According to r²SCAN+rVV10, CsSnTaS₅ in No. 1 (remark: without LO-TO splitting) has a highest optical phonon frequency at Γ of 447 cm-1.
Measurements on BaTiO3 (P4mm) find a highest zone-centre phonon of 519 cm⁻¹ (polycrystal, Raman). According to r2SCAN, BaTiO₃ in No. 108 (remark: without LO-TO splitting) has a highest optical phonon frequency at Γ of 758 cm-1.
At the r²SCAN+rVV10 level, γ-Na₂BeF₄ in No. 62 (remark: without LO-TO splitting) shows a highest optical phonon frequency at Γ of 866 cm-1.
At the r2SCAN level, CsInO₂ in No. 122 (remark: without LO-TO splitting) shows a highest optical phonon frequency at Γ of 685 cm-1.
At the r²SCAN+rVV10 level, K6PdTe2 in Immm (remark: without LO-TO splitting) shows a highest optical phonon frequency at Γ of 135 cm-1.
According to r2SCAN, Na2TaSbO6 in P21/c (remark: without LO-TO splitting) has a highest optical phonon frequency at Γ of 939 cm-1.
According to r2SCAN, Er₃GaS₆ in No. 36 (remark: without LO-TO splitting) has a highest optical phonon frequency at Γ of 378 cm-1.
Experimentally, BaSnGe3O9 (P-6c2) has a highest zone-centre phonon of 904 cm⁻¹ (powder, Raman). At the r2SCAN level, BaSnGe₃O₉ in No. 188 (remark: without LO-TO splitting) shows a highest optical phonon frequency at Γ of 916 cm-1.